When BeMg4Se5 (I-4, no. 82) is calculated with PET-OMAD-S (machine-learned potential), the ΔE_f is -1.11 eV atom⁻¹.
When rock salt ZnTe (Fm-3m, no. 225) is calculated with r²SCAN, the elastic constant C44 is 24.43 GPa, the ν (Hill average) is 0.309, the aggregate compressional wave velocity V_P is 3.780 km/s, the shear sound speed (polycrystalline) is 1.988 km/s and the elastic Debye temperature θ_D is 231.3 K. In experiments on ZnTe (F-43m), the Poisson's ratio is 0.31, the longitudinal speed of sound is 3.8 km/s (298 K) and the Debye temperature is 225 K (from low-temperature elastic constants, on a single crystal).
When SrY2F8 (P4/mmm) is calculated with r²SCAN, the G_VRH is 40.40 GPa, the VRH Young's modulus is 102.3 GPa, the elastic constant C11 is 158.5 GPa, the elastic constant C12 is 52.96 GPa and the elastic constant C13 is 35.00 GPa.
When CdSiP2 chalcopyrite (-2.4% uniaxial strain along [110]) is calculated with HSE06, the electron effective mass m* is 0.32 m0.